Computed values

Compound  Symmetry  System  Functional  Atomic volume [Å3/atom]  expt.
SrPd2Pb2  P4/nmm  -  DFT-PBEsol  24  -
NaAgPbSe2  P2/c  -  PET-OMat-S (machine-learned potential)  29  -
C8H6N2O2S4  P-1  -  HSE06+D3  13  volume 12.81 Å³/atom (298 K, diffraction)
Na2MnTeO6  R3  (0001)-layered antiferromagnetic order  DFT-PBEsol  12  -
C24H20O4  P21/c  -  r2SCAN+D4  9  volume 9.59 Å³/atom (270 K, diffraction)
PbHg3S4  P-43m  -  BLYP  31  -
Na2O  Pnma  -  DFT-PBEsol  13  Na2O (Fm-3m): volume 14.25 Å³/atom (diffraction)
Ti3FeTe6  R-3  -  DFT-r2SCAN  24  -